Computed values

At the HISS level, Bi substituting for Ca in CaY2HfAs4 (space group P2/m) (1 in 4) shows a density of states within about 0.4 eV of the Fermi level of 0.095 states/eV per atom.
At the optB86b-vdW level, a neutral Nb vacancy in Ba2BiNbO6 (space group I4/m) (40-atom cell) shows a computed widest gap near the Fermi level of 0.992 eV and a computed gap between filled and empty levels of 0.000 eV. Experiment gives Ba2BiNbO6 (double perovskite, R-3) a band gap of 2.8 eV (film, 300 K, UV-vis-NIR absorption).
At the HSE06 level, a neutral Si monovacancy in ThCo₉Si₂ (space group I4₁/amd, tetragonal) (24-atom cell, from the pure elements) (remark: doubtful: it includes the strain energy of another functional's geometry) shows a formation energy of 2.10 eV.
According to HSE06, a (100)-oriented slab of Ca₄GeS₅ (about 9 Å thick (on the ordered crystal's own axes), with Cd for the outermost Ca) has an ionization potential of 5.47 eV.
According to MACE-MPA-0+D3(BJ) (machine-learned potential), UO₂Cl₂ (uranyl chloride) (space group R3̄m, rhombohedral) has a volume of 20.6 Å³ per atom. When UO2Cl2 (Pnma) is measured, the volume is 20.99 Å³/atom (diffraction).
At the PET-OMat-S (machine-learned potential) level, TaPd6Al (space group P4/mmm) shows a volume of 15.2 Å³ per atom.
According to r²SCAN, the (100) surface of MgCu₂GeSe₄ (space group I4̄2m, tetragonal) (11.4 Å film) has an ionization potential of 5.92 eV.
According to mBEEF, substitutional Co on the Mo site in tetragonal strontium molybdate (25% Co) has a net spin moment of the cell of 1 μB and a largest spin moment on one atom of 0.419 μB.
At the r2SCAN+rVV10 level, a neutral O monovacancy in spinel copper cobaltite (28-atom cell) shows a density of states within about 0.4 eV of the Fermi level of 0.582 states/eV per atom, a spin polarisation near the Fermi level of -38.23 %, a net spin moment of the cell of 1.989 μB and a largest spin moment on one atom of 0.419 μB.
At the PBEsol level, Rh2CoSe6 (space group C2/m) (remark: without LO-TO splitting) shows a highest zone-center phonon frequency of 287 cm⁻¹.
At the PET-OMat-S+D3(BJ) (machine-learned potential) level, SiSTe (space group P21/c) shows a formation energy of -0.36 eV per atom.
At the PBEsol level, the (100) surface of t-hafnium oxide (8.9 Å film) shows an electron affinity of 1.86 eV. Experimentally, HfO2 (phase not stated) has an electron affinity of 2.5 eV.
According to PBEsol+D3(BJ), the (112̄0) surface of ordered Cd₀.₇₅Zn₀.₂₅S₀.₇₅Te₀.₂₅ (space group R3m, rhombohedral) (4.1 Å film) (remark: doubtful: it includes the strain energy of another functional's geometry) has a surface energy of 0.94 J/m².
According to r²SCAN, the (100) surface of Ni₃B (trinickel boride) (space group I4̄, tetragonal) (8.3 Å film) has a mean distance to the nearest neighbour of 2.006 Å, a distance between the film's outermost nuclei of 7.607 Å and a shortest distance between two atoms of 1.939 Å.
At the HSE06 level, a (100)-oriented slab of TiWCu (about 8 Å thick (on the ordered crystal's own axes), with Ni for the outermost Cu) shows a computed band gap of 0.00 eV.
At the HSE06 level, the (100) surface of TiTaCu (space group P4/nmm, tetragonal) (9.5 Å film) shows a work function of 3.50 eV.
According to r²SCAN, the (110) surface of Ag₉Cu (space group P4/m, tetragonal) (9.0 Å film) has a density of states within about 0.2 eV of the Fermi level of 0.294 states/eV per atom.
According to rVV10, a 2D sheet of AsSe₂ (space group C2/m, monoclinic) (2 layers) has an ionization potential of 5.19 eV.
According to HSE06, substitutional As on the Al site (next to 9 Al and 3 Mo) in MoAl₅ (space group R3̄c, rhombohedral) (1 in 40) has a density of states within about 0.4 eV of the Fermi level of 0.229 states/eV per atom.
According to HSE06, the (100) surface of Mg₃Y₂Co₂ (space group Cmmm, orthorhombic) (7.4 Å film) has a work function of 3.42 eV.
According to r²SCAN, neutral antisite Zr on the Hf sublattice in Hf₂Zr₃Sb₃ (space group P6₃/mcm, hexagonal) (32-atom cell) has a mean outward shift of the defect site's first shell of neighbours of 0.007 Å and a largest shift of a host atom of 0.014 Å.
According to PET-OMat-S (machine-learned potential), the (110) surface of Y₂CoAl (space group P4/mmm, tetragonal) (9.6 Å film) has a surface energy of 1.10 J/m².
According to HSE06, the (100) surface of YFeF₆ (space group C2/m, monoclinic) (13.1 Å film) has an electron affinity of 7.36 eV.
According to r²SCAN, Ta2VMo3 (space group P4/mmm) has a formation energy of -0.15 eV per atom.
At the TPSS level, the (110) surface of AlAs (aluminum arsenide) (8.0 Å film) shows an ionization potential of 5.46 eV. In the lab, AlAs (F-43m) shows an ionisation energy of 6 eV.
At the HSE06 level, Ba₂GeO₄ (barium orthogermanate) (space group P2₁/m, monoclinic) shows a volume of 18.2 Å³ per atom.
At the r²SCAN level, Li₃NdBi₂ (space group P3̄m1, trigonal) shows a net magnetic moment of 0.55 μB per atom.
At the GW (G₀W₀@PBEsol) level, PbGe₂Br₆ (space group R3̄m, rhombohedral) shows a computed widest gap near the Fermi level of 2.986 eV and a computed gap between filled and empty levels of 2.986 eV.
At the HSE06 level, As substituting for Ge (9-fold site) in Sr2Au2Ge3 (space group P21/m) (1 in 12) shows a substitution energy of -0.63 eV.
According to r²SCAN, substitutional W on the Fe site in tetrataenite (NiFe) (1 in 16) has a lattice constant a of 2.512 Å, a lattice constant c of 3.571 Å, a mean distance from the doped site to its 12 nearest neighbours of 2.541 Å and a change in volume per atom of 0.982 %.
According to r²SCAN, a (100)-oriented slab of BaIn₃Bi (about 7 Å thick, with Pb for the outermost In) (remark: doubtful) has a density of states within about 0.2 eV of the Fermi level of 0.555 states/eV per atom.
At the PBEsol level, Ba3GeO (space group Pm-3m) shows a volume of 30.4 Å³ per atom.